At the GGA-PBE level, InN(110) [F4̄3m] (7.1 Å thick) shows a valence band maximum below the vacuum level of 5.3 eV.

At the GGA-PBEsol level, a film with its surfaces parallel to the (001) planes of ScN (about 14 Å thick, with aluminum in place of the outermost scandium) shows a valence band maximum below the vacuum level of 5.4 eV.

At the r²SCAN+rVV10 level, zinc-blende TaC(110) (6.8 Å thick) shows a valence band maximum below the vacuum level of 4.4 eV.

According to HSE06 hybrid DFT, a freestanding sheet of InTe has a valence band maximum below the vacuum level of 5.9 eV.

According to HSE06 hybrid DFT, a freestanding sheet of Janus SnSSe [P3m1] (2 monolayers) (remark: doubtful) has a valence band maximum below the vacuum level of 6.9 eV.

According to r²SCAN+D3(BJ), a sheet of InGaSe2 [P3m1] (1 layer) (remark: doubtful) has a valence band maximum below the vacuum level of 6.1 eV.

Experimentally, InCuSe2 (I-42d) has an ionisation energy of 5.65 eV (single crystal, (011) face, photoelectron spectroscopy). At the WC level, α-InCuSe₂(110) (8.2 Å thick) shows a valence band maximum below the vacuum level of 4.9 eV.

At the HSE06@PBE level, Al₂Ga₃P₄As(100) [Imm2] (3.9 Å thick) shows a valence band maximum below the vacuum level of 6.2 eV.